{"formula": "1T-PdSe2", "sg": "P-3m1", "case": "-1% uniaxial strain along [1-100]", "xc": "r2SCAN", "density of states within about 0.2 eV of the Fermi energy [states/eV per atom]": 0.370, "⟨vF⟩ [10⁵ m/s]": 4.940, "strain energy [meV/atom]": 0.633, "uniaxial stress (tension positive) [GPa]": -0.980}
{"formula": "Zr2CuGa3", "sg": "R-3m", "xc": "PBEsol", "density of states within about 0.2 eV of the Fermi energy [states/eV per atom]": 0.549}
{"formula": "orthorhombic Zr₂NbRh₂", "sg": "No. 71", "case": "on the lattice of Zr2NbCo2", "xc": "HSE06", "density of states within about 0.2 eV of the Fermi energy [states/eV per atom]": 0.613, "G_VRH [GPa]": 57.00, "modulus of elasticity (Hill average) [GPa]": 159.9, "Voigt-Reuss-Hill Poisson ratio ν_VRH": 0.403, "polycrystalline P-wave velocity [km/s]": 6.036, "shear sound speed (polycrystalline) [km/s]": 2.436}
{"formula": "hexagonal CTe₂ (carbon ditelluride)", "sg": "No. 194", "xc": "r2SCAN+rVV10", "density of states within about 0.2 eV of the Fermi energy [states/eV per atom]": 0.507, "energy difference ΔE with respect to the Ibam phase [meV/atom]": 386.8}
{"formula": "ScGaGe", "sg": "Cmcm", "xc": "r2SCAN+rVV10", "density of states within about 0.2 eV of the Fermi energy [states/eV per atom]": 0.338}
{"formula": "tetragonal SiGe", "sg": "No. 119", "case": "on the lattice of SiSn", "xc": "LDA", "density of states within about 0.2 eV of the Fermi energy [states/eV per atom]": 0.442, "⟨vF⟩ [10⁵ m/s]": 11.71}
{"formula": "monoclinic Fe₃Co₂", "sg": "No. 15", "xc": "HSE06", "density of states within about 0.2 eV of the Fermi energy [states/eV per atom]": 0.803}
{"formula": "rhombohedral RuCo₂AgCu₄", "sg": "No. 166", "xc": "PBEsol", "density of states within about 0.2 eV of the Fermi energy [states/eV per atom]": 1.014, "spin polarisation in the vicinity of the Fermi level [%]": -58.73, "largest atomic spin magnetic moment [μ_B]": 1.582}
{"formula": "TiS", "sg": "P-6m2", "case": "at 8 GPa", "xc": "LDA", "density of states within about 0.2 eV of the Fermi energy [states/eV per atom]": 0.172, "⟨vF⟩ [10⁵ m/s]": 2.302}
{"formula": "tetragonal Zr₄RuRh", "sg": "No. 123", "xc": "WC", "density of states within about 0.2 eV of the Fermi energy [states/eV per atom]": 0.786}
{"formula": "B20-type manganese monogermanide", "xc": "r2SCAN-L", "density of states within about 0.2 eV of the Fermi energy [states/eV per atom]": 0.362, "spin polarisation in the vicinity of the Fermi level [%]": -39.01, "largest atomic spin magnetic moment [μ_B]": 2.259, "observed": "ordered moment 1.83 μB (B20 cubic, for Mn, 10 K, neutron powder diffraction)"}
{"formula": "cubic Cu₇Cd", "sg": "No. 225", "case": "+1.5% uniaxial strain along [001], other dimensions held", "xc": "PBEsol", "density of states within about 0.2 eV of the Fermi energy [states/eV per atom]": 0.316, "strain energy [meV/atom]": 1.372, "uniaxial stress (tension positive) [GPa]": 2.568}